{"formula": "Fe2BiTiO6", "sg": "R3", "xc": "LAK", "magnetic moment [Bohr magnetons per atom]": 0.00}
{"formula": "Ni3PtGeSi3", "sg": "Pm", "xc": "DFT-r2SCAN", "volume [Å3/atom]": 13.1}
{"formula": "ordered CdTe0.75Se0.25", "sg": "P-43m", "case": "biaxially strained by +3% in the (111) plane", "xc": "PBE+D3(BJ)", "wavenumber of the lowest-lying optical phonon at the Brillouin zone centre (negative if imaginary) [cm^-1]": 36.13}
{"formula": "AlInPAs", "sg": "Pmm2", "case": "at 2 GPa", "xc": "DFT-PBE", "unit-cell parameter a [Å]": 4.068, "unit-cell edge length b [Å]": 4.098, "unit cell dimension c [Å]": 5.786, "mass density [g cm⁻³]": 4.264, "⟨d_NN⟩ [Å]": 2.452, "distance from aluminum to the closest atom in its first coordination shell [Å]": 2.397}
{"formula": "ordered WSe0.25Te1.75", "sg": "P3m1", "xc": "rev-vdW-DF2", "formation enthalpy [eV per atom]": -0.10}
{"formula": "Cd5ZnSe6", "sg": "P-3m1", "xc": "PET-OMAD-S (machine-learned potential)", "volume [Å3/atom]": 21.6}
{"formula": "SnO2", "sg": "P63/mmc", "xc": "DFT-PBEsol", "volume [Å3/atom]": 28.8, "experimental value": "SnO2 (P42/mnm): volume 11.92 Å³/atom (diffraction)"}
{"formula": "HfZrMo2Si2", "sg": "Pmc21", "case": "+1.6% biaxial strain in the (001) plane", "xc": "DFT-PBEsol", "calculated E_gap [eV]": 0.00}
{"formula": "Ge5Si", "sg": "P-3m1", "case": "-1% biaxial strain in the (0001) plane", "xc": "DFT-PBEsol", "remark": "without LO-TO splitting", "top zone-centre optical mode [cm^-1]": 395}
{"formula": "VTiHf2N4", "sg": "P4mm", "xc": "DFT-r2SCAN", "volume [Å3/atom]": 10.5}
{"formula": "Bi2Ag2PNCl2", "sg": "R3m", "case": "at 1.5 GPa", "xc": "rVV10", "volume [Å3/atom]": 24.5}
{"formula": "Ti3AlC2", "sg": "P63/mmc", "case": "+3% uniaxial strain along [0001], other dimensions held", "xc": "DFT-PBEsol", "⟨d_NN⟩ [Å]": 2.237, "distance from aluminum to the closest atom in its first coordination shell [Å]": 2.962, "longest Al bond length in the first coordination shell [Å]": 3.051}